DFT results

* Cu2NiPbO4 in No. 10: DFT (r2SCAN) (remark: not the ground state) ⟨dNN⟩ (Pb site, 6-fold coordination) 2.205 angstrom
* Ag10InSn in No. 12, +1.5% biaxial strain in the (001) plane: DFT (PBEsol) average in-plane stress (tensile positive) 0.594 GPa
* SnSiC in P-3m1, -3% uniaxial strain along [1-100]: DFT (r2SCAN) density of electronic states g(E) within roughly 0.2 eV on either side of the Fermi level 0.095 states/eV per atom, E_strained − E_unstrained 9.788 meV atom⁻¹, uniaxial stress (+ tensile, − compressive) -5.769 GPa
* PdZn2 in No. 164: DFT (LDA) (remark: without LO-TO splitting) ω_max(Γ) 223 cm-1
* ordered GaP0.125As0.875 in No. 160: DFT (r2SCAN) theoretical smallest valence-to-conduction band gap at the same k-point 1.071 eV
* GeS2 in No. 122, -1.5% biaxial strain in the (001) plane: PET-OMat-S (machine-learned potential) E_strained − E_unstrained 0.613 meV atom⁻¹, average in-plane stress (tensile positive) -0.255 GPa
* Lu2C3N6 in No. 12: DFT (r2SCAN) (remark: without LO-TO splitting) ω_max(Γ) 2113 cm-1 [lab value: Lu2C3N6 (R-3c): highest zone-centre phonon 2080 cm⁻¹ (infrared)]
* LiTaRuSi in No. 216: DFT (PBEsol) (remark: without LO-TO splitting) ω_max(Γ) 473 cm-1
* BaFeO3 in No. 221: BEEF-vdW (remark: without LO-TO splitting) ω_max(Γ) 422 cm-1
* Ge5Se6 in No. 12: MACE-MPA-0 (machine-learned potential) E_f -0.22 eV atom⁻¹
* AgLi2LaP2 in P-3m1, +3% uniaxial strain along [0001]: DFT (PBEsol) E_strained − E_unstrained 5.740 meV atom⁻¹, uniaxial stress (+ tensile, − compressive) 3.482 GPa
* TaRu2Al3 in No. 99: hybrid DFT (HSE06) density of electronic states g(E) within roughly 0.2 eV on either side of the Fermi level 0.254 states/eV per atom
* PbSi4C5 in No. 119: GFN1-xTB (tight binding) bulk modulus K 183 GPa
* Al4SeS3H4 in P1: rVV10 V/N 19.6 Å³/atom
* NiPt3 in No. 221, on the lattice of TaPt3: DFT (LDA) lowest zone-centre optic mode frequency (negative when imaginary) 96.69 cm-1
* CdZn4S4Se in No. 160: DFT (r2SCAN) E_f -0.90 eV atom⁻¹
* KLaO2 in P63/mmc: DFT (PBEsol) V/N 18.3 Å³/atom [lab value: KLaO2 (R-3m): volume 18.49 Å³/atom (diffraction)]
* YCd2SbO6 in No. 146, +1.5% shear strain between [0001] and [11-20]: ωB97X theoretical smallest valence-to-conduction band gap at the same k-point 8.470 eV
* NbMo4 in R-3m, on the lattice of VMo4: HISS density of electronic states g(E) within roughly 0.2 eV on either side of the Fermi level 0.341 states/eV per atom
* AgAl3As2Se2 in No. 115: DFT (r2SCAN) electron effective mass m* 0.16 m0
* MnZnSn2O6 in No. 146: hybrid DFT (HSE06) V/N 11.7 Å³/atom
* perovskite KZnF3, -1.5% biaxial strain in the (001) plane: DFT (r2SCAN) crystallographic density Dx 4.112 g cm⁻³, nearest-neighbor distance averaged over all atoms 2.171 angstrom, minimum first-shell coordination distance d_min of Zn 1.995 angstrom, largest Zn–ligand distance in the first coordination shell 2.049 angstrom, strain along the (001) plane normal 1.156 % [lab value: unstrained KZnF3 (perovskite, Pm-3m): density 4.02 g/cm³]
* CuInZrSe3 in No. 11: DFT (PBEsol) E_f -0.81 eV atom⁻¹
* rutile-type RuO2: mBEEF theoretical VBM–CBM gap 0.00 eV [lab value: band gap 0 eV (rutile, metallic, no gap)]